First-principles data

With r²SCAN, we obtain for Tl$_2$CO$_3$·H$_2$O (space group Cm, #8) a V/N of 15 A^3/atom.

With r²SCAN, we obtain for RbAgZnBr$_4$ (space group I-4, #82) a V/N of 38 A^3/atom.

Calculations on LiCrSiO$_4$ (space group Imma, #74) with r²SCAN+U yield a V/N of 9 A^3/atom.

With r²SCAN, we obtain for Ba$_3$Zr$_2$Os$_2$O$_{12}$ (space group Pn-3m, #224) a V/N of 14 A^3/atom.

Calculations on KLiO (space group P4/nmm, #129) with r²SCAN yield a V/N of 13 A^3/atom.

Calculations on La$_2$CuI$_2$ (space group R-3m, #166) with r²SCAN+D3 yield a V/N of 36 A^3/atom.

Calculations on CsBeF$_3$ (space group Pnma, #62) with r²SCAN yield a V/N of 18 A^3/atom. As measured, it has a volume of 18.54 Å³/atom (diffraction).

With HSE, we obtain for La3ZnAlS7 (space group P63) a V/N of 23 A^3/atom.

With r²SCAN+rVV10, we obtain for Bi$_2$MoO$_5$I$_2$ (space group Amm2, #38) a V/N of 22 A^3/atom.

Calculations on CH$_3$NCl$_5$ (space group P-3, #147) with r²SCAN+D4 yield a V/N of 19 A^3/atom.

Calculations on Sc3Rh2Sn3 (space group P63/mcm) (no spin) with r²SCAN yield a V/N of 20 A^3/atom.

Calculations on Rb$_2$LiFeF$_6$ (space group P4/mmm, #123) with r²SCAN+U yield a V/N of 15 A^3/atom. Experimentally, Rb2LiFeF6 (R-3m) has a volume of 14.37 Å³/atom (diffraction).

Calculations on SrGe$_2$S$_5$ (space group Fdd2, #43) with r²SCAN yield a V/N of 24 A^3/atom.

Calculations on Ge$_2$SeS (space group Pm, #6) with r²SCAN+D4 yield a V/N of 23 A^3/atom.

With r²SCAN, we obtain for Fe$_2$UO$_6$ (space group P-31c, #163) a V/N of 11 A^3/atom.

Calculations on Mn4PBr5 (space group C2/m) with r²SCAN+U+rVV10 yield a V/N of 24 A^3/atom.

With GGA-PBE, we obtain for AlSb (space group P-3m1, #164) a V/N of 30 A^3/atom. Experiment gives AlSb (F-43m) a volume of 28.86 Å³/atom (diffraction).

With r²SCAN+rVV10, we obtain for AcF$_3$ (space group P6$_3$/mmc, #194) a V/N of 15 A^3/atom.

With HSE, we obtain for LiCoAsO4 (space group P21/c, No. 14) a V/N of 11 A^3/atom.

Calculations on Hf$_2$Ta$_3$C$_4$N (space group I4/mmm, #139) with r²SCAN yield a V/N of 11 A^3/atom.

With r²SCAN+rVV10, we obtain for AgCu$_3$S$_5$ (space group P-6m2, #187) a V/N of 18 A^3/atom.

Calculations on CsSrTeCl (space group P4/nmm) with r²SCAN+rVV10 yield a V/N of 38 A^3/atom.

With GGA-PBE, we obtain for monoclinic AlNbO$_4$ (space group C2/m, #12) a V/N of 12 A^3/atom.

With r²SCAN, we obtain for ZnPt$_3$O$_4$ (space group Cmmm, #65) (NM calculation) a V/N of 13 A^3/atom.

Calculations on LiScFe$_2$P$_2$ (space group Pmn2$_1$, #31) with r²SCAN yield a V/N of 14 A^3/atom.

With HSE, we obtain for AlMoO$_3$ (space group R-3, #148) a V/N of 10 A^3/atom.

With r²SCAN, we obtain for Li3CuInSn2 (space group R3m) a V/N of 20 A^3/atom.

Calculations on CrSeBr (space group I4$_1$md, #109) with GGA-PBE yield a V/N of 24 A^3/atom.

Calculations on CaHgIn (space group Pnma) with r²SCAN yield a V/N of 26 A^3/atom.

With GGA-PBE, we obtain for KMnSb (space group P4/nmm, #129) a V/N of 29 A^3/atom. When it is measured, the volume is 29.00 Å³/atom (diffraction).

Calculations on NaIr$_4$Ga$_2$ (space group P4$_2$/mnm, #136) with r²SCAN yield a V/N of 16 A^3/atom.

Calculations on YTiS$_3$ (space group Pnma, #62) with r²SCAN+rVV10 yield a V/N of 20 A^3/atom.